Computed values

According to PBE+U, FeMnCdO₄ [Pnma] has a formation enthalpy of -1.67 eV/atom.
At the DFT (LDA) level, Ge2Bi2Te5 [Cm] (+2% biaxial strain in the (010) plane, other dimensions held) (remark: doubtful: the gap is so narrow that the bands may be inverted) shows a mh* (harmonic average over directions) of 0.245 mₑ.
At the DFT (LDA) level, ZrGe₂O₆ [C222] shows a ρ_calc of 3.227 g/cm³, an average nearest-neighbor distance of 1.752 Å, an a of 5.409 Å, a b lattice parameter of 10.18 Å, a lattice parameter c of 6.215 Å and a mean distance d_avg of the 4 nearest atoms from the Zr site of 1.934 Å.
At the PBEsol+D3(BJ) level, 2H delafossite AlCuO₂ (remark: without LO-TO splitting) shows a highest optical phonon frequency at Γ of 853 1/cm. In the lab, AlCuO2 (delafossite, R-3m) shows a highest zone-centre phonon of 767 cm⁻¹ (powder, Raman spectroscopy).
According to DFT (r2SCAN), AlSc2Ga3N6 [P3m1] (+2% uniaxial strain along [0001]) has a calculated band gap of 1.75 eV.
According to PBE+D3(BJ), ReWS₃Se [P3m1] has a ρ_calc of 8.384 g/cm³, an average nearest-neighbor distance of 2.422 Å, an a of 3.216 Å, a lattice parameter c of 12.05 Å and a mean distance d_avg of the 6 nearest atoms from the W site of 2.473 Å.
At the WC level, PtCu6 [R-3m] (at 5 GPa) shows a near-Fermi-level density of states (DOS, window half-width ≈ 0.2 eV) of 0.326 states/eV per atom.
At the DFT (PBE) level, Ga₂PdAu [Fm3̄m] shows a near-Fermi-level density of states (DOS, window half-width ≈ 0.2 eV) of 0.302 states/eV per atom and a Fermi velocity averaged over the Fermi surface of 9.125 10⁵ m/s.